First-principles data

| Formula | Space group | Case | Functional | Volume [Å^3/atom] | experiment |
|---|---|---|---|---|---|
| monoclinic barium bismuthate | C2/m | - | DFT (PBEsol) | 16.4 | volume = 16.42 Å³/atom (diffraction) |
| ordered Cr2Al0.5Ga0.5 | Cmmm | - | r2SCAN meta-GGA | 12.2 | - |
| YFeB | P4/nmm | at 4 gigapascals | DFT (PBEsol) | 14.7 | - |
| BeFeSi | I4mm | - | HSE06 hybrid DFT | 9.4 | - |
| GdTiO3 | P6_3/mmc | - | DFT (PBEsol) | 12.8 | - |
| LaRhSiP | P4/nmm | - | DFT-LDA | 19.0 | - |
| CoCuSn6 | R-3 | - | optPBE-vdW | 24.3 | - |
| NiPtCu6 | P4/mmm | - | r2SCAN meta-GGA | 11.9 | - |
| C6H2Cl2N2O | P2_12_12_1 | - | r2SCAN+D3(BJ) | 13.2 | - |
| AlGa4NP4 | R3m | - | PET-OMAD-S (machine-learned potential) | 18.1 | - |
| Cs2RbCrF6 | Fm-3m | - | DFT (PBEsol) | 19.0 | - |
| Zr6In2N | P4/mmm | under uniaxial strain of +1% in the [110] direction | PET-OMat-S (machine-learned potential) | 20.3 | - |
| MnRhO4 | P2_1 | - | rVV10 | 11.4 | - |
| Y3In3ZrTe8 | R-3m | - | r2SCAN meta-GGA | 34.9 | - |
| BaOsSbO6 | P312 | - | r2SCAN meta-GGA | 15.7 | - |
| lutetium monogermanide | Cmcm | - | MS-PBEl | 20.8 | - |
| Rh5Co | P-3m1 | (0001) plane strained biaxially by +1% | rVV10 | 14.2 | - |
| PdNiSn4 | P4/mmm | - | SevenNet-l3i5 (machine-learned potential) | 22.1 | - |
| Sr2LuInTe4 | P2/m | - | HSE06 hybrid DFT | 34.9 | - |
| COS | R3m | at 4.5 GPa | r2SCAN+rVV10 | 15.6 | - |
| Hf2Te | C2/m | +2% biaxial strain in the (001) plane | r2SCAN meta-GGA | 24.7 | - |
| Cs2ThBr6 | Fm-3m | - | MACE-MPA-0 (machine-learned potential) | 43.4 | - |
| Ga2Al3BAs6 | Cm | (010) plane strained biaxially by -1.2% | PET-OMAD-S (machine-learned potential) | 20.8 | - |
| delafossite LaCuO2 | R-3m | - | PET-MAD-S 1.6+D3(BJ) (machine-learned potential) | 17.8 | volume = 18.10 Å³/atom (diffraction) |